First-principles data

PBE+D3(BJ) predicts that brucite-type H2CdO2 (-1.5% [0001] uniaxial strain) has a lattice constant a of 3.561 Å, a lattice constant c of 4.514 Å, a density of 4.904 g/cm³, a mean distance to the nearest neighbour of 1.247 Å, a shortest distance from Cd to its first shell of neighbours of 2.331 Å and a longest distance from Cd to its first shell of neighbours of 2.331 Å. In the lab, unstrained H2CdO2 (P-3m1) shows a = 3.475, c = 4.67 Å and a density of 4.79 g/cm³ (given as specific gravity).

PBE gives K2ClBr (R-3m) (+2.25% biaxial strain in the (0001) plane, other dimensions held) an energy relative to the unstrained cell of 3.489 meV/atom and a mean in-plane stress, positive in tension of 0.674 GPa.

r2SCAN+D3(BJ) gives cadmium dichloride (R-3m, rhombohedral) (remark: without LO-TO splitting) a top optical phonon of 234 cm-1.

r²SCAN gives C14 Laves phase TiFe2 (P63/mmc, hexagonal) (remark: doubtful) a density of states within about 0.4 eV of the Fermi level of 0.685 states/eV per atom, a spin polarisation near the Fermi level of -11.77 % and a largest spin moment on one atom of 2.204 μB. Experiment gives it an ordered moment of 1.4 μB (for Fe, the largest, on the 6h site, at 4 K).